orthorhombic C4H10NO5Re (space group Pca21) | r2SCAN+D3(BJ) | a: 12.34 Å | length of lattice vector b: 5.685 Å | unit-cell parameter c: 10.97 Å | density ρ: 2.920 g cm⁻³ | mean NN distance: 1.249 Å | shortest H–X distance (X in the first shell): 1.031 Å; vs observed: a = 12.44, b = 5.748, c = 11.042 Å (100 K, diffraction, on the paper's own axes)
CS2 (space group R-3c), at 1 GPa | HSE06+D3 | a: 11.83 Å | unit-cell parameter c: 15.07 Å | density ρ: 1.661 g cm⁻³ | mean NN distance: 1.540 Å | average distance from the S site to its first coordination shell: 1.540 Å; vs observed: CS2 (Cmce) at ambient pressure: density 1.554 g/cm³
trigonal ordered Ba0.5Sr0.5O (space group P-3m1) | HSE06 hybrid DFT | a: 3.661 Å | unit-cell parameter c: 12.83 Å | density ρ: 5.731 g cm⁻³ | mean NN distance: 2.642 Å
rhombohedral Pt3SeS5 (space group R3) | r2SCAN+D3(BJ) | a: 6.199 Å | unit-cell parameter c: 15.39 Å | density ρ: 8.023 g cm⁻³ | mean NN distance: 2.399 Å
tetragonal copper(II) tantalate (CuTa2O6) (space group P42/mnm), -3% uniaxial deformation along [110] | r2SCAN meta-GGA | a: 4.711 Å | unit-cell parameter c: 9.195 Å | density ρ: 8.491 g cm⁻³ | mean NN distance: 1.981 Å | shortest Cu–X distance (X in the first shell): 1.988 Å | d_max from Cu to its first coordination shell: 2.178 Å
tetragonal CdCoO2 (space group P4/mmm) | r2SCAN meta-GGA | a: 3.158 Å | unit-cell parameter c: 4.655 Å | density ρ: 7.275 g cm⁻³ | mean NN distance: 2.233 Å
Mg7CuO8 (space group R-3m), at 15 GPa | r2SCAN meta-GGA | a: 2.897 Å | unit-cell parameter c: 56.74 Å | density ρ: 4.368 g cm⁻³ | mean NN distance: 2.043 Å | shortest O–X distance (X in the first shell): 2.025 Å | d_max from O to its first coordination shell: 2.077 Å
monoclinic HfSnS4 (space group C2/m) | HSE06+D3 | a: 13.61 Å | length of lattice vector b: 3.622 Å | unit-cell parameter c: 6.350 Å | density ρ: 5.053 g cm⁻³ | mean NN distance: 2.534 Å | angle β between the conventional lattice vectors a and c: 116.7 °
orthorhombic iron vanadate (FeVO4) (space group Cmmm) | r2SCAN meta-GGA | a: 6.263 Å | length of lattice vector b: 6.336 Å | unit-cell parameter c: 2.807 Å | density ρ: 5.092 g cm⁻³ | mean NN distance: 1.881 Å; vs observed: FeVO4 (phase not stated): density 3.65 g/cm³ (crystalline phase)
tetragonal Ca2Au4GaGe3 (space group P-4m2) | r2SCAN meta-GGA | a: 4.321 Å | unit-cell parameter c: 10.90 Å | density ρ: 9.425 g cm⁻³ | mean NN distance: 2.698 Å | shortest Au–X distance (X in the first shell): 2.489 Å | d_max from Au to its first coordination shell: 2.623 Å
RuSnPb (space group Ima2) | DFT (PBEsol) | a: 5.786 Å | length of lattice vector b: 6.492 Å | unit-cell parameter c: 6.470 Å | density ρ: 11.67 g cm⁻³ | mean NN distance: 2.797 Å
orthorhombic Fe6Pd5Ni (space group Immm) | r2SCAN meta-GGA | a: 3.768 Å | length of lattice vector b: 7.462 Å | unit-cell parameter c: 11.35 Å | density ρ: 9.637 g cm⁻³ | mean NN distance: 2.615 Å
monoclinic Co3PdTe8 (space group C2/m) | DFT (PBEsol) | a: 10.54 Å | length of lattice vector b: 7.629 Å | unit-cell parameter c: 8.443 Å | density ρ: 8.130 g cm⁻³ | mean NN distance: 2.536 Å | angle β between the conventional lattice vectors a and c: 128.3 °
monoclinic LaMoN3 (space group P21/m), -2% (001) biaxial strain | HSE06 hybrid DFT | a: 5.670 Å | length of lattice vector b: 3.798 Å | unit-cell parameter c: 8.004 Å | density ρ: 5.592 g cm⁻³ | mean NN distance: 1.967 Å | shortest La–X distance (X in the first shell): 2.467 Å
Zn6S2Te3Se (space group P1), at 4 GPa | HSE06 hybrid DFT | a: 6.978 Å | length of lattice vector b: 6.995 Å | unit-cell parameter c: 6.996 Å | density ρ: 5.465 g cm⁻³ | mean NN distance: 2.395 Å | shortest S–X distance (X in the first shell): 2.300 Å
HfZrTi2Se8, 2D sheet | HSE06 hybrid DFT | a: 7.333 Å | length of lattice vector b: 12.71 Å | mean NN distance: 2.584 Å | vertical height h between the lowest and highest atoms: 3.107 Å | shortest Ti–X distance (X in the first shell): 2.567 Å | d_max from Ti to its first coordination shell: 2.573 Å
monoclinic CuCdAlSe3 (space group Cm) | HSE06 hybrid DFT | a: 13.51 Å | length of lattice vector b: 4.049 Å | unit-cell parameter c: 5.837 Å | density ρ: 5.066 g cm⁻³ | mean NN distance: 2.433 Å | angle β between the conventional lattice vectors a and c: 115.4 °
tetragonal HoBi2O4Cl (space group P4/mmm) | DFT (PBEsol) | a: 3.840 Å | unit-cell parameter c: 8.840 Å | density ρ: 8.692 g cm⁻³ | mean NN distance: 2.379 Å; vs observed: a = 3.849, c = 8.885 Å (diffraction)
monoclinic Mo3PtS7Te (space group Pm), +2.4% uniaxial deformation along [100] | r2SCAN+D3(BJ) | a: 5.785 Å | length of lattice vector b: 3.296 Å | unit-cell parameter c: 12.70 Å | density ρ: 5.753 g cm⁻³ | mean NN distance: 2.409 Å | shortest Te–X distance (X in the first shell): 2.716 Å
orthorhombic TaMnNi5Rh (space group Pmmm) | r2SCAN meta-GGA | a: 3.657 Å | length of lattice vector b: 5.136 Å | unit-cell parameter c: 5.166 Å | density ρ: 10.82 g cm⁻³ | mean NN distance: 2.531 Å | shortest Mn–X distance (X in the first shell): 2.568 Å
monoclinic Ti4Ru6Bi2SbAs (space group Cm) | r2SCAN meta-GGA | a: 14.29 Å | length of lattice vector b: 4.410 Å | unit-cell parameter c: 7.646 Å | density ρ: 9.891 g cm⁻³ | mean NN distance: 2.576 Å | angle β between the conventional lattice vectors a and c: 100.3 °
Rb2InGaAs2O (space group Cm), at 1 GPa | HSE06 hybrid DFT | a: 12.57 Å | length of lattice vector b: 4.147 Å | unit-cell parameter c: 8.002 Å | density ρ: 4.837 g cm⁻³ | mean NN distance: 2.443 Å | shortest Rb–X distance (X in the first shell): 3.058 Å
orthorhombic SnPb2TeO4Br2 (space group Amm2), +1.2% (100) biaxial strain | HSE06 hybrid DFT | a: 5.521 Å | length of lattice vector b: 5.742 Å | unit-cell parameter c: 13.16 Å | density ρ: 7.041 g cm⁻³ | mean NN distance: 2.382 Å | shortest Te–X distance (X in the first shell): 1.994 Å
tetragonal K3NiO2 (space group P42/mnm), -3% (110) biaxial strain | DFT (PBEsol) | a: 5.971 Å | unit-cell parameter c: 6.699 Å | density ρ: 2.895 g cm⁻³ | mean NN distance: 2.181 Å | shortest O–X distance (X in the first shell): 1.725 Å | d_max from O to its first coordination shell: 1.752 Å